Computed values

Al4AsPSb2 (space group Cm), +3% uniaxial strain along [001] by GW (G0W0 from r2SCAN) -> theoretical minimum direct band gap 1.737 eV
BaPt2Si (space group P63/mmc) by GGA-PBEsol -> density of states within about 0.2 eV of the Fermi energy 0.497 states/eV per atom, Hill shear modulus 27.29 GPa, VRH Young's modulus 74.22 GPa, elastic stiffness c11 151.9 GPa, elastic stiffness c12 87.83 GPa, elastic stiffness c13 55.42 GPa
CuFeGa2Ir2Ti2 (space group I222) by r²SCAN -> theoretical E_g 0.00 eV
Al6Ba4O12S (space group I-43m) by GGA-PBEsol -> theoretical minimum direct band gap 3.097 eV
Bi2Se3 (space group P21/m) by r2SCAN+D4 -> electron effective mass 0.19 m_e [measured: Bi2Se3 (trigonal, R-3m): electron mass = 0.15 m_e (density-of-states)]
Cu2S3SeSnZn (space group Cc) by r²SCAN -> ΔE_f -0.47 eV per atom
C6H2Br2N2O (space group P212121), at 3 GPa by PET-OMat-S+D3(BJ) (machine-learned potential) (remark: without LO-TO splitting) -> highest Γ-point phonon frequency 3189 cm^-1
C3Nb2W2 (space group C2/m) by GGA-PBEsol -> ΔE_f -0.37 eV per atom
Ca2Pd6Ga (space group C2/m), -1% uniaxial strain along [100] by r²SCAN -> theoretical E_g 0.00 eV
CoPd5Pt2 (space group I4/mmm) by MACE-MPA-0 (machine-learned potential) -> bulk modulus K 186 GPa
Ag2Cl6Ir (space group R-3) by DFT-LDA -> elastic stiffness c33 37.01 GPa, elastic stiffness c44 14.11 GPa, Poisson's ratio ν_H in the Hill approximation 0.331
Al4PtRu3 (space group R-3m) by r2SCAN+rVV10 -> density of states within about 0.2 eV of the Fermi energy 0.311 states/eV per atom
Fe2TlTe3 (space group Cmcm) by r²SCAN -> density of states within about 0.4 eV of the Fermi energy 0.519 states/eV per atom, spin polarization near the Fermi level 18.63 %, max. atomic spin moment m_s 2.722 μB
In2Al5As4P3 (space group R3m), at 1 GPa by HSE -> relative volume change -1.278 %
BMn2 (space group I4/mcm), -1.5% biaxial strain in the (001) plane by r²SCAN -> (001) out-of-plane strain 1.385 %
NiAs-type MgTe (space group P63/mmc) by RPA@r2SCAN -> total-energy difference E − E_P-3m1 -36.81 meV/atom
Cu11Ru (space group C2/m) by GGA-PBEsol -> bulk modulus K 179 GPa
BaCa2OP2Sr (space group I4mm) by TASK -> directional harmonic mean hole mass ⟨1/m_h*⟩⁻¹ 0.446 m_e
O4PtSi2 (space group P21/c), -3% uniaxial strain along [100] by r2SCAN+rVV10 -> cell volume per atom 10.4 A^3/atom
Cu4SSe4Sr4Te (space group P-1) by MACE-MPA-0 (machine-learned potential) -> cell volume per atom 26.1 A^3/atom
YCuS2 (space group C2/m), on the lattice of YCuSe2 by HSE -> Debye temperature from elastic constants 307.7 K
Br3Cs2I3Mo (space group P-3m1), +2% biaxial strain in the (0001) plane, other dimensions held by GGA-PBEsol -> density of states within about 0.4 eV of the Fermi energy 0.427 states/eV per atom, spin polarization near the Fermi level 91.65 %, max. atomic spin moment m_s 1.635 μB, strain energy 2.865 meV/atom, ⟨σ_∥⟩ (tension positive) 0.596 GPa
S8W5 (space group C2/m) by r²SCAN -> ΔE_f -0.61 eV per atom
MgZr3C (space group Pm-3m) by WC -> cell volume per atom 19.0 A^3/atom
AlIn3Pt4 (space group I4/mmm) by GGA-PBEsol (remark: without LO-TO splitting) -> highest Γ-point phonon frequency 238 cm^-1
AgAl3CuY3Zn (space group P-6) by r2SCAN-L -> density of states within about 0.2 eV of the Fermi energy 0.518 states/eV per atom
Hf4MoPb2W (space group P4/mmm), +3% biaxial strain in the (100) plane by WC -> density of states within about 0.2 eV of the Fermi energy 0.526 states/eV per atom
Ag2Cu2O3 (space group I41/amd), at 9 GPa by r²SCAN -> cell volume per atom 12.4 A^3/atom [measured: Ag2Cu2O3 (I41/amd) at ambient pressure: volume = 13.22 Å³/atom (diffraction)]
BrGeP (space group P63mc), at 2 GPa by r2SCAN+D3(BJ) -> unit cell dimension a 3.584 angstrom, lattice constant c 11.83 angstrom, ρ 4.633 g/cm^3, average nearest-neighbour interatomic distance 2.499 angstrom, smallest first-neighbour distance of phosphorus 2.327 angstrom, longest center-to-vertex distance in the P coordination polyhedron 2.327 angstrom
AuRbTe2Zn (space group Cmme) by GGA-PBEsol -> theoretical E_g 1.17 eV
C16H4Cl4N4 (space group P-1), at 1.5 GPa by DD-PBE0 -> theoretical minimum direct band gap 2.830 eV
Al3Fe2Pt (space group P4/mmm) by GGA-PBEsol -> net magnetic moment μ 0.08 μB/atom